First-principles data

crystal  symmetry  method  V/N [A^3/atom]  expt.
C5H7Br2ClN2O  P21/c  r2SCAN+rVV10  13  volume = 13.19 Å³/atom (293 K, diffraction)
NdB4  No. 127  DFT-r2SCAN  11  volume = 10.56 Å³/atom (diffraction)